Simulation summary

Crystal, Symmetry, System, Method, Calculated band gap E_g [eV], experiment
orthorhombic AlBNP, #25, "ε_biax = -3% in the (010) plane, all other strains zero", hybrid DFT (HSE06), 0.0, -
hexagonal TaAl, #194, -, hybrid DFT (HSE06), 0.0, "TaAl (phase not stated): band gap 0 eV (metallic, no gap)"
rhombohedral Al4C3, -, -, PBEsol0, 2.9, band gap 2.0 eV (approximate value)
tetragonal YOF, #129, -, CAM-B3LYP, 7.7, YOF (R-3m): band gap 7.2 eV (powder)
HfSn3S3Se5, P3m1, -, rev-vdW-DF2, 0.5, -
monoclinic Sr2ZnAl6, #12, -, HISS, 0.0, -
rhombohedral CdHg2Be2Te5, #160, -, r2SCAN+SOC, 0.2, -
full-Heusler Ba2AuSb, -, -, TM, 0.6, -
monoclinic ordered In0.75Al0.25As0.5Sb0.25P0.25, #8, -, hybrid DFT (HSE06), 0.7, -
rhombohedral LiSnAs, #166, -1% biaxial strain parallel to (10-10), DFT (LDA), 0.0, -
trigonal Ca2GeSe3, #164, -, WC, 1.5, -
trigonal MgPd3Cu2, #164, -, hybrid DFT (HSE06), 0.0, -
tetragonal ordered ScTa0.5Nb0.5Ge, #115, -, MS1, 0.0, -
Y2ZnTiO6, R-3, -, hybrid DFT (HSE06), 5.0, -
zinc-blende InP, #216, -2% biaxial strain parallel to (110), DFT (LDA), 0.5, unstrained InP (F-43m): band gap 1.35 eV (300 K)
rhombohedral ordered PbZn2S2.5Se0.5, #160, keeping the Hg2Zn4S5Se lattice, DFT (PBEsol), 0.7, -